DFT results

| crystal | space group | measured | method | result |
|---|---|---|---|---|
| monoclinic titanium trisulfide | P2_1/m, No. 11 | band gap 1.07 eV (optical absorption) | DFT-HSE06 | calculated lowest direct bandgap 1.04 eV |
| orthorhombic copper(II) sulfate | Pnma, No. 62 | formation enthalpy -771.4 kJ/mol (chalcocyanite, 298.15 K) | PET-OMATPES (a learned potential that was trained on r2SCAN), at its own relaxed structure and not DFT's | formation energy per atom -1.21 eV per atom |
| PdTe2 | P-3m1 | formation enthalpy -75.75 kJ/mol (298.15 K, solution calorimetry) | DFT-HSE06 | formation energy per atom -0.39 eV per atom |
| defect chalcopyrite HgGa2Se4 | I-4 | - | r2SCANh | volume 26.0 A^3/atom |